- Rh3Li2 (R-3m): MACE-MPA-0 (machine-learned potential) elastic constant C44 1.09 GPa, Poisson's ratio (Hill average) 0.389
- Sr4MgSe5 (I4/mmm), keeping the Sr4MgS5 lattice: OFR2 mean electron effective mass 0.38 electron masses
- TiMoSe4 (P2/m): vdW-DF density of states within about 0.2 eV of the Fermi level 0.626 states/eV per atom
- Fe2CoPt (P-6m2): EAM (force field) lowest optical phonon at the zone centre (negative if imaginary) 54.41 cm⁻¹
- CoNi12Ag3 (P4/mmm): HSE (remark: doubtful: the cell isn't fully relaxed) formation energy 0.12 eV per atom
- CrCo4Ga3 (P4/mmm), at 12 GPa: r²SCAN density of states within about 0.2 eV of the Fermi level 0.407 states/eV per atom, spin polarisation near the Fermi level 55.95 %, largest spin moment on one atom 1.719 μB, orbital moment of the most magnetic element -0.002 μB
- NbIr (Pnma): PET-OMat-S (machine-learned potential) shear modulus (Hill average) 61.27 GPa, Young's modulus (Hill average) 169.3 GPa, Poisson's ratio (Hill average) 0.382, longitudinal speed of sound in a polycrystal 4.715 km/s, transverse speed of sound in a polycrystal 2.062 km/s, elastic Debye temperature 272.7 K [experiment: NbIr (L1_0, P4/mmm): Young's modulus = 268 GPa]
- BiTaO4 (C2/m): HSE06+D3(BJ) (remark: doubtful: it includes the strain energy of another functional's geometry) formation energy -1.92 eV per atom
- La2CoAuC (P4/mmm): HSE volume 20.8 Å³ per atom
- FePt4Zn (P4/mmm), (001) in-plane biaxial strain of -4.5%: GGA-PBEsol lattice constant a 2.621 Å, lattice constant c 11.87 Å, density 18.36 g/cm³, mean distance to the nearest neighbour 2.621 Å, longest distance from Zn to its first shell of neighbours 2.669 Å, strain normal to the (001) plane 5.476 %
- ordered Ga0.25Sc0.75N (Imm2): RPA@r²SCAN formation energy -1.50 eV per atom
- Ni4AgSe8 (F-43m): LDA density of states within about 0.4 eV of the Fermi level 0.621 states/eV per atom
- Be2SnPbAs4 (I-4), 2 GPa: HSE calculated band gap 0.56 eV
- Re3Ru (Imm2), uniaxial [001] strain of -1.2%: GGA-PBEsol volume 14.2 Å³ per atom
- PbMn2S6 (P-31m): PBEsol+SOC (remark: not the ground state) calculated band gap 0.00 eV
- ordered W0.75Mo0.25Si2 (Cmmm): GGA-PBEsol density of states within about 0.4 eV of the Fermi level 0.128 states/eV per atom
- HgCd3STe3 (R3m): HSE density 6.037 g/cm³, mean distance to the nearest neighbour 2.729 Å, lattice constant a 4.525 Å, lattice constant c 44.33 Å, mean distance from the Cd site to its first shell of neighbours 2.746 Å
- HgIn7 (Fm-3m): GGA-PBEsol calculated band gap 0.00 eV
- InAl7N2P6 (Pmm2): PET-OMAD-S (machine-learned potential) formation energy -0.50 eV per atom
- LiIr2AgO6 (R3): vdW-DF-cx density of states within about 0.2 eV of the Fermi level 0.627 states/eV per atom
- Sn3CdS4 (P-43m): GGA-PBEsol formation energy -0.21 eV per atom
- NbVSi3C5 (P3m1): GGA-PBEsol calculated band gap 0.00 eV
- NiAs-type MgTe (P63/mmc), uniaxial [1-100] strain of +1%: HLE17 mean electron effective mass 0.31 electron masses
- RuMn3Ag2 (Pm): GAM net magnetic moment 0.66 μB per atom
- CoPtAs (F-43m): rSCAN (remark: doubtful: it includes the strain energy of another functional's geometry) formation energy -0.05 eV per atom
- KLi2IrH6 (P-3m1): SG4 volume 13.0 Å³ per atom
- RhNiSi3Ge (Cm): HSE (remark: doubtful: it includes the strain energy of another functional's geometry) energy relative to the Pm order 9.091 meV/atom
- IrRh2CoAl4 (R-3m): MACE-MPA-0 (machine-learned potential) elastic constant C44 93.48 GPa, Poisson's ratio (Hill average) 0.286, longitudinal speed of sound in a polycrystal 6.255 km/s, transverse speed of sound in a polycrystal 3.424 km/s, elastic Debye temperature 481.1 K
- ordered SnMgS0.5Se1.5 (P3m1): GLLB-SC hole mass (harmonic mean over directions) 0.640 m_e
- Y3GaO6 (Cmc21), (001) in-plane biaxial strain of +2%: HSEsol calculated band gap 5.08 eV [experiment: unstrained Y3GaO6 (Cmc21): band gap = 5.49 eV (powder, UV-visible absorption)]
- AgSbSn (R-3m): r²SCAN calculated band gap 0.00 eV
- Mn3Pt5 (P2/m): GGA-PBEsol formation energy -0.36 eV per atom